compound; space group; case; functional; result; expt.
MgZnO2; Pmn21; -; rigid-ion Morse (force field); relative energy vs. Pmc21 ordering 0.202 meV/atom; -
WC-type tantalum mononitride; -; -; DFT (r2SCAN); mean atomic volume 10.8 Å³/atom; volume 10.78 Å³/atom (diffraction)
TiSnTaSe6; -; freestanding sheet, at the lattice parameters of TiSnTaS6; WC; calculated E_gap 0.00 eV; -
gold (Au); -; under 4 GPa pressure; SevenNet-l3i5 (machine-learned potential); mean atomic volume 17.7 Å³/atom; Au (Fm-3m) at ambient pressure: volume 16.88 Å³/atom (293 K, diffraction)
Ge9Si; R3m; +1.2% biaxial strain in the (0001) plane; GFN1-xTB (tight binding); mean atomic volume 24.5 Å³/atom; -
HfMoN2; P-3m1; -1% biaxial strain in the (0001) plane; DFT (LDA); "average Fermi velocity 3.968 10⁵ m/s; E(ε) − E(0) 4.210 meV/atom; avg. in-plane stress (+ = tension) -6.439 GPa"; -
ScSbSe2Te2; P-6m2; -; PBE+D3(BJ); mean atomic volume 26.7 Å³/atom; -
antimony selenide iodide (SbSeI); Pnma; -0.5% [100] uniaxial strain; PET-OMAD-S+D3(BJ) (machine-learned potential); "E(ε) − E(0) 0.079 meV/atom; uniaxial tensile stress (negative in compression) -0.184 GPa"; -